In the lab, unstrained MgSiP2 (I-42d) shows a volume of 20.65 Å³/atom (diffraction). r2SCAN predicts that chalcopyrite MgSiP2 (+2% uniaxial strain along [110]) has a volume of 20.9 Å³ per atom.
When unstrained Al4SiC4 (P63mc) is measured, the volume is 11.20 Å³/atom (298 K, diffraction). AM05 gives alpha-Al4SiC4 (+1% uniaxial strain along [1-100]) a volume of 11.3 Å³ per atom.
In experiments on unstrained HfSiO4 (I41/amd), the volume is 10.73 Å³/atom (diffraction). WC gives hafnon (HfSiO4) (+2% biaxial strain in the (100) plane) a volume of 11.0 Å³ per atom.
MACE-MPA-0 (machine-learned potential) gives L21 NbCo2Al (+0.8% biaxial strain in the (001) plane) a volume of 13.0 Å³ per atom.
MACE-MPA-0 (machine-learned potential) gives tetragonal CsSr2SbO (No. 123) a volume of 30.4 Å³ per atom.
r2SCAN+rVV10 gives trigonal CaInFeF6 (No. 156) a volume of 13.2 Å³ per atom.
As measured, SiO2 (P3221) has a volume of 12.56 Å³/atom (diffraction). PET-OMat-S (machine-learned potential) predicts that beta-cristobalite SiO2 (I-42d) has a volume of 15.6 Å³ per atom.
r2SCAN predicts that Fe4CoGa (P4/mmm) has a volume of 11.9 Å³ per atom.
PBEsol predicts that orthorhombic Ba3Sn2O7 (No. 65) (-1% biaxial strain in the (001) plane) has a volume of 15.3 Å³ per atom.
Experiment gives unstrained AlCu (C2/m) a volume of 14.03 Å³/atom (diffraction). HSE06 predicts that hexagonal AlCu (No. 191) (-1.2% uniaxial strain along [1-100]) has a volume of 15.1 Å³ per atom.
MACE-MPA-0 (machine-learned potential) gives HgPb3S3Se (R3m) a volume of 26.3 Å³ per atom.
PBEsol predicts that MgZn2S2Se (Imm2) has a volume of 21.3 Å³ per atom.
LC-ωPBE predicts that orthorhombic Cs2NaLiMn2Te4 (No. 21) (remark: not the ground state) has a volume of 33.9 Å³ per atom.
r2SCAN gives rhombohedral LuBiO3 (No. 148) (at 6 GPa) a volume of 14.0 Å³ per atom.
PBEsol gives tetragonal AgNi4Zn5 (No. 123) a volume of 12.2 Å³ per atom.
r2SCAN predicts that TiAuIn (P63/mmc) has a volume of 18.4 Å³ per atom.
HSE06 predicts that cubic NaPd2 (No. 227) has a volume of 18.0 Å³ per atom.
PBEsol gives MgNi2Al (P4/mmm) a volume of 12.7 Å³ per atom.
HSE06 gives Ni3C (R-3c) a volume of 9.5 Å³ per atom.
TM predicts that Pb3Si2C3 (Fmm2) has a volume of 19.2 Å³ per atom.
PET-OMat-S (machine-learned potential) gives rhombohedral In4P3Sb (No. 160) a volume of 28.8 Å³ per atom.
r2SCAN gives monoclinic InAlSe2 (No. 15) a volume of 27.3 Å³ per atom.
r2SCAN predicts that cubic NiAu2Zn (No. 225) has a volume of 14.6 Å³ per atom.
WC gives Na2InGaTe4 (I-4) a volume of 35.7 Å³ per atom.
PBEsol gives Au2SbAsS4 (P1) a volume of 24.3 Å³ per atom.
r2SCAN-L predicts that BaSrAg2Te2F2 (P4mm) has a volume of 24.0 Å³ per atom.
HISS predicts that tetragonal Ti2HfNbC4 (No. 99) has a volume of 10.8 Å³ per atom.
vdW-DF2 gives CaCdZn2S4 (Amm2) a volume of 25.7 Å³ per atom.
LDA predicts that trigonal InAl3P3Bi (No. 156) has a volume of 23.5 Å³ per atom.
PET-MAD-S 1.6 (machine-learned potential) predicts that monoclinic Na2YBiTeSe3 (No. 6) has a volume of 27.9 Å³ per atom.
LDA gives hexagonal Sc4InN2S (No. 187) a volume of 15.0 Å³ per atom.
r2SCAN+D3(BJ)-ATM gives orthorhombic TaNb3Mo3Pt (No. 47) a volume of 16.5 Å³ per atom.